Computed values

1. AgCuHgGeTe4 (space group I-4), +1.6% uniaxial strain along [110]: DFT (PBEsol) energy difference ΔE with respect to the unstrained lattice 1.063 meV per atom, uniaxial normal stress (compression negative) 0.738 GPa
2. Ni5RhTaW (space group Amm2, orthorhombic): HSE06 hybrid DFT mean atomic volume 12.2 Å³ per atom
3. strontium metavanadate (space group P-31m, trigonal): HSE06 hybrid DFT calculated Eg 3.02 eV
4. ZnInGaSe2Te2 (space group C2): r2SCAN meta-GGA mean atomic volume 29.3 Å³ per atom
5. Co2Pt7 (space group P-31m, trigonal): r2SCAN meta-GGA electronic DOS in a window of about ±0.2 eV centered on the Fermi energy 0.801 states/eV per atom, spin polarization near EF -23.41 %, largest local spin magnetic moment μ_spin 2.203 Bohr magnetons
6. BaIn2O4 (space group P21/m, monoclinic), -0.8% biaxial strain parallel to (100): DFT (PBEsol) average electron effective mass 0.32 mₑ
7. CrCu2Se4Si (space group Pmn21, orthorhombic): MACE-MPA-0 (machine-learned potential) G_Hill 13.30 GPa, Young's modulus (Voigt–Reuss–Hill average) 37.15 GPa, Poisson's ratio (Hill) 0.396, isotropic aggregate VP 3.978 km/s, shear sound speed (polycrystalline) 1.650 km/s, θD from the mean sound velocity 197.7 K
8. Se4TeZr (space group C2/m, monoclinic), -1.5% biaxial strain parallel to (100): GW (G₀W₀@r²SCAN) calculated Eg 1.04 eV
9. O6Pb3W (space group Fm-3m, cubic), at p = 3 GPa: DFT (PBEsol) (remark: doubtful: the gap is so narrow that the bands may be crossed or inverted) calculated min. direct gap 0.284 eV
10. Ba2IrO4 (space group I4/mmm), -1% biaxial strain in the (001) plane: DFT (PBEsol) electronic DOS in a window of about ±0.2 eV centered on the Fermi energy 0.503 states/eV per atom, energy difference ΔE with respect to the unstrained lattice 3.026 meV per atom, mean in-plane stress (negative in compression) -3.318 GPa
11. Li8O16SSe3 (space group P2, monoclinic): DSH calculated min. direct gap 8.749 eV, median ħω of optical transitions 15.86 eV
12. AlMnPt2 (space group Cmmm, orthorhombic), +3% biaxial strain parallel to (010): DFT (PBEsol) (remark: not the ground state) magnetic moment per atom 1.06 μ_B/atom
13. FLiO2Se (space group P21/m, monoclinic): SevenNet-0 (machine-learned potential) (remark: doubtful: it relaxed to a cell whose proportions differ from the given one's by over 8%) bulk modulus 9 GPa
14. Ca4BiS2Cl (space group I4/mmm): r2SCAN meta-GGA mean atomic volume 26.6 Å³ per atom
15. Zr2WRu3Si3 (space group Amm2): SG4 mean atomic volume 14.9 Å³ per atom
16. Pu4LuCo3 (space group I4/mcm): BEEF-vdW (remark: doubtful) magnetic moment per atom 2.65 μ_B/atom
17. BaLaCuS2Te (space group Cmcm): PET-OMAD-S (machine-learned potential) mean atomic volume 28.8 Å³ per atom
18. AuIO2Sr2 (space group R-3m, rhombohedral): DFT (PBEsol) (remark: doubtful: two programs disagree under PBEsol) E_form -1.99 eV/atom
19. NaNCO (space group Cmcm), on the lattice of AgNCO: HSE06 hybrid DFT calculated Eg 6.28 eV
20. Co4Ga3Ge (space group P4/mmm): PET-OMat-S (machine-learned potential) mean atomic volume 12.1 Å³ per atom
21. InOSc3 (space group Pm-3m, cubic), +1.5% strain along [111], no Poisson relaxation: r2SCAN meta-GGA calculated Eg 0.00 eV
22. Ga5ScTi4 (space group P4/mmm, tetragonal): DFT (PBEsol) mean atomic volume 15.6 Å³ per atom
23. Mn2SeTe (space group Pmmn, orthorhombic): DFT (PBEsol) (remark: not the ground state) spectral reflectance at 589 nm 25.12 %, refractive index at a wavelength of 589 nm 2.335, optical extinction coefficient at a wavelength of 589 nm 1.162, refractive index at a wavelength of 193 nm 1.574, optical extinction coefficient at a wavelength of 193 nm 1.591
24. Ni8N (space group Fm-3m), +0.5% uniaxial strain along [001]: DFT-LDA electronic DOS in a window of about ±0.2 eV centered on the Fermi energy 1.421 states/eV per atom, spin polarization near EF -36.90 %, largest local spin magnetic moment μ_spin 0.568 Bohr magnetons
25. AsBr2Pb4Sb (space group I-4m2, tetragonal), +3% biaxial strain parallel to (001): rev-vdW-DF2 calculated Eg 0.00 eV
26. C2H5Cl (space group P21/c, monoclinic): DFT-LDA mean atomic volume 8.6 Å³ per atom [observed: volume 10.85 Å³/atom (100 K, diffraction)]
27. C10H10O2S2 (space group C2/c, monoclinic), +0.75% biaxial strain parallel to (010): r²SCAN+D3(BJ) average electron effective mass 2.40 mₑ
28. TaTiW4 (space group C2/m, monoclinic), +0.8% uniaxial strain parallel to [010]: EAM (force field) mean atomic volume 16.4 Å³ per atom
29. Ba3O7Sn2 (space group Cmmm, orthorhombic), -1.6% biaxial strain parallel to (100): HSE06 hybrid DFT lattice parameter a 4.163 Å, cell parameter along the b axis 22.48 Å, cell length c 4.008 Å, crystallographic density Dx 6.741 g/cm³, mean NN distance 2.236 Å, shortest bond length from Ba to its first coordination sphere 2.794 Å
30. Y2ScAlN4 (space group Pmmm): r2SCAN meta-GGA crystallographic density Dx 5.040 g/cm³, mean NN distance 2.293 Å, lattice parameter a 3.289 Å, cell parameter along the b axis 4.663 Å, cell length c 6.568 Å, average Al-site bond length (6 nearest neighbors) 2.284 Å
31. carbonyl sulfide (space group R3m, rhombohedral): GW (G₀W₀@HSE06) calculated min. direct gap 9.337 eV
32. BaB2O4 (space group R3c), -2% uniaxial strain along [0001]: DFT (PBEsol) (remark: without LO-TO splitting) highest Γ-point phonon frequency 1520 cm⁻¹